Computed values

We ran r2SCAN on the Cs6BaCl8 (210) surface (No. 225) and found that its surface formation energy is 0.20 J/m².

We ran r2SCAN on ordered MgGe0.5Si0.5N2 (No. 31) and found that its lattice thermal conductivity along the most conductive direction at 300 K (BTE, r2SCAN) is 74.91 W/(m·K).

When fluorite CaF2 is calculated with r²SCAN, Reuss's bound at 300 K, the r2SCAN Reuss-averaged bulk modulus at 300 K is 82.6 GPa. Experiment gives it a bulk modulus of 82.71 GPa (single crystal).

When CuMg3O4 (Pm-3m) is calculated with r²SCANh (remark: the magnetic order is undecided), the magnetic moment per atom is 0.00 μB per atom.

When CaCu4Ga (No. 187) is calculated with r2SCAN, the magnetic moment per atom is 0.00 μB per atom.

We ran r²SCAN+DMFT at 600 K with no U on the anions on Ni2TiO4 (No. 227) and found that its DMFT absorption onset (α = 5 μm⁻¹) in the insulating state is 3.7 eV, its α_sol (200 nm insulator film, DMFT) is 1 %, its DMFT absorption coefficient at 633 nm is 0.0 per μm, its DMFT reflectance at 633 nm is 14 % and its paramagnetic-phase gap from DMFT optics is 3.5 eV.

We ran G0W0@r²SCAN, with spin-orbit coupling where it matters, at 300 K on Ag2HgSiSe2S2 (C2) and found that its electron DOS effective mass (G0W0) is 0.18 mₑ.

We ran Boltzmann equation in the hybrid HSE06, with Hg's mass set to 112.4 on CuHg2AlSe4 (No. 82) (temperature: 300, mass of: Hg, mass: 112.4) and found that its κC/(κP + κC) at T = 300 K (phonon BTE, HSE06, mass substitution on one element) is 7.29 %, its proportion of heat-carrying phonon scattering due to 4-phonon interactions at 300 K (Peierls-Boltzmann equation, HSE06 hybrid functional, one element assigned a different mass) is 26.8 %, its MFP above which phonons carry half of the heat at 300 K (HSE06 Boltzmann transport, mass of one element altered) is 111.3 nm, its a-axis lattice thermal conductivity at 300 K (BTE, HSE06, atomic mass of one element modified) is 1.51 W/(m·K), its HSE06 phonon thermal conductivity in the b direction at 300 K from Boltzmann transport theory with one element's mass artificially altered is 1.51 W/(m·K) and its c-axis κL at 300 K (HSE06, phonon BTE, one element's mass modified) is 1.49 W/(m·K).

When ordered Mg0.8Cd0.2Se (No. 36) is calculated with r2SCAN, the average volume per atom is 26.7 Å^3/atom.

When Hf2Ta2C3 (C2/m) is calculated with Ziman's formula (on r²SCAN's electron-phonon coupling, with PBEsol's spin-orbit correction), the temperature coefficient of the phonon-limited resistivity at 300 K (r2SCAN, with any spin-orbit correction) is 0.437 % per K.

We ran r²SCAN with the coupling to phonons on HfZrCu2Ga2 (P-6m2) and found that its r2SCAN Sommerfeld coefficient is 3.61 mJ/(mol K²).

When MgZn2Se3 (No. 36) (temperature: 300) is calculated with r²SCAN+rVV10, the lattice thermal conductivity along the most conductive direction at 300 K (BTE, r2SCAN) is 12.82 W/(m·K), the direction-averaged phonon thermal conductivity of the isotopically pure crystal at 300 K from the Boltzmann transport equation with r2SCAN is 12.35 W/(m·K), the four-phonon scattering fraction for heat-carrying modes at 300 K from the Boltzmann transport equation with r2SCAN is 16.2 %, the MFP below which phonons contribute 50% of κ_lat at 300 K (r²SCAN, BTE) is 166.1 nm, the lattice thermal conductivity along the a axis at 300 K from the Boltzmann transport equation with r2SCAN is 11.07 W/(m·K) and the κL along b at 300 K (r2SCAN, phonon BTE) is 11.75 W/(m·K). Measurements on MgZn2Se3 (alloy, P63mc) find a thermal conductivity of 2.287 W/(m K) (295 K, photopyroelectric calorimetry).